First-principles data

Calculations on In1 N3 Sc2 (C2/m) with DFT-PBEsol yield an a-axis lattice constant of 10.56 Å, a unit cell dimension b of 3.221 Å and a c-axis length of 9.077 Å. With DFT-r2SCAN, we obtain for a (111) slab of rhodium (Rh) (Fm-3m) (8.8 Å film) a work function φ of 5.2 eV. In the lab, it shows a work function of 5.46 eV (single crystal, (111) face, recommended value from a review of measurements). Calculations on a Mg1 O4 Zn3(010) slab (Amm2) (7.9 Å film) with DFT-PBE yield an E_vac − E_VBM of 5.9 eV. With DFT-PBE, we obtain for a (100) slab of cobalt aluminide (CoAl) (Pmmn) (9.4 Å film) a surface energy of 1.9 J/m2. Calculations on the (11-20) surface of GaAlPSb (P3m1) (8.2 Å film) with DFT-PBE (remark: doubtful: it includes the strain energy of another functional's geometry) yield a surface energy of 0.4 J/m2. Calculations on a two-dimensional structure of beta-lead(II) oxide (Pbcm) (1 layer) with HSEsol yield a theoretical lowest direct band-gap energy E_dir of 3.861 eV. As measured, bulk PbO (P4/nmm) has a smallest direct gap of 2.84 eV (300 K, optical absorption). Calculations on a Ba1 F4 Sr1(100) slab (P4/nmm) (6.3 Å film) with PET-MAD-S 1.6 (machine-learned potential) yield a surface energy of 0.6 J/m2. Calculations on a monoclinic aluminum niobate(100) slab (11.6 Å film) with SevenNet-0 (machine-learned potential) yield a surface energy of 1.3 J/m2. Calculations on Al1 As6 Ga5 (R3) with DFT-PBE yield an a-axis lattice constant of 7.011 Å and a c-axis length of 20.01 Å. Calculations on a gold-for-nickel substitution in fluorite-type nickel disilicide (1 in 8) with DFT-PBE yield a ΔE_sub of 2.4 eV. Calculations on a sheet of BaSnF4 (P4/nmm) (1 layer) with revPBE+D3(BJ) yield an E_vac − E_VBM of 5.5 eV. Calculations on N4 Sc1 Ti3 (Pm-3m) with DFT (LDA) yield a volume per atom of 9 Å³/atom. With DFT-r2SCAN, we obtain for a germanium-for-arsenic substitution (site 3 of 3) in As3 Ga6 N1 P1 Sb1 (P1) (1 in 12) (remark: doubtful: it includes the strain energy of another functional's geometry) a ΔE_sub of 1.2 eV. With PET-OMat-S (machine-learned potential), we obtain for C3 Hf1 Nb2 (Immm) a polycrystalline shear modulus in the Voigt-Reuss-Hill approximation of 168.6 GPa, a VRH Young's modulus of 418.2 GPa, a frequency of the highest optical mode at Γ in the computed cell of 617.1 1/cm, an E_mix (ref. HfC and NbC, both Fm-3m) of -19.01 meV atom⁻¹, a Poisson's ratio (Voigt–Reuss–Hill average) of 0.240 and a vL (polycrystal) of 7.232 km s⁻¹. With DFT-PBE, we obtain for Ru1 Si3 W2 Zr3 (Amm2) (remark: doubtful: the cell and its end members may not have kept one structure) an E_mix (ref. ZrRuSi and ZrWSi, both P-62m) of -26.28 meV atom⁻¹. Calculations on C3 Ge1 Si4 Sn2 (Cm) with DFT-r2SCAN yield an average DOS within approximately ±0.4 eV of the Fermi level of 0.182 states/eV per atom. Calculations on a (110) slab of zirconium nitride fluoride (ZrNF) (F-43m) (7.3 Å film) with DFT-PBEsol yield an electron affinity of 2.0 eV. With PET-OMat-S (machine-learned potential), we obtain for InGa3SbP3 (R3m) an enthalpy of formation of -0.2 eV atom⁻¹. Calculations on Hf3 S5 Se1 (P31m) with MS2 yield a direction-averaged hole mass mh (harmonic mean) of 0.598 m₀. Calculations on a rock-salt calcium selenide(110) slab (10.5 Å film) with DFT-HSE06 yield a theoretical band gap Eg of 2.6 eV. Measurements on bulk CaSe (NaCl structure, Fm-3m) find a band gap of 3.85 eV (2 K, indirect, X-Gamma). With DFT-PBEsol, we obtain for a Ga1 In4 P5(11-20) slab (R3m) (6.1 Å film) a theoretical band gap Eg of 0.5 eV. Measurements on bulk Ga0.2In0.8P (alloy, F-43m) find a band gap of 1.54 eV (single crystal, 300 K, direct, absorption). Calculations on a sheet of W2Mo2STe7 (Pm) (1 layer) with PBE+D3(BJ) yield an average DOS within approximately ±0.2 eV of the Fermi level of 0.301 states/eV per atom. Calculations on a copper-for-manganese substitution in Mn1 Pt1 Sb1 (P42/mmc) (25% Cu) with DFT (LDA) yield an average DOS within approximately ±0.4 eV of the Fermi level of 0.528 states/eV per atom, a DOS spin polarization near EF of -19.05 %, a total magnetization of the cell of 13.14 μ_B and a largest single-site spin moment (m_max) of 3.891 μ_B. Calculations on a Ge1 Si5(100) slab (Imm2) (7.8 Å film, hydrogen-capped) with HSE06@PBE yield a theoretical band gap Eg of 1.9 eV. With PET-OMat-S (machine-learned potential), we obtain for cubic Laves phase lanthanum dialuminide a volume per atom of 23 Å³/atom. Calculations on a tin-for-molybdenum substitution in Mo2 N4 Ta1 W1 (P-6m2) (1 in 8) with DFT-r2SCAN (remark: doubtful) yield a ΔE_sub of 3.8 eV. With DFT-PBE, we obtain for a Ba1 Cd2 Sb2(11-20) slab (P-3m1) (7.3 Å film) a surface energy of 0.4 J/m2. Calculations on the (010) surface of In3PAsSb (Imm2) (6.5 Å film) with PET-MAD-S 1.6 (machine-learned potential) yield a surface energy of 0.6 J/m2. Calculations on Al3In3SbAs4P (Cm) with DFT-PBEsol yield an empirically predicted hardness HV of 4.717 GPa, a vL (polycrystal) of 4.705 km s⁻¹, a transverse acoustic velocity vT in polycrystalline form of 2.578 km s⁻¹ and an elastic-constant Debye temperature TD of 289.4 K. With PBE+D3(BJ), we obtain for a two-dimensional structure of C1 Te1 W1 (Cmc21) (1 layer) an avg. NN distance rNN of 2.318 Å, a thickness between the outermost atoms of 6.091 Å, an a-axis lattice constant of 2.969 Å and a unit cell dimension b of 5.164 Å. Calculations on a neutral vacant silicon site (10-fold site) in Hf1 Si4 Ti1 (F222) (36-atom cell, from the pure elements) with DFT-PBEsol yield an energy of formation of 2.7 eV. With DFT-PBE, we obtain for Se5 Te1 (C2) (remark: doubtful: the cell and its end members may not have kept one structure) an alloy formation energy referenced to the P3121 phases of tellurium and selenium of -2.706 meV atom⁻¹.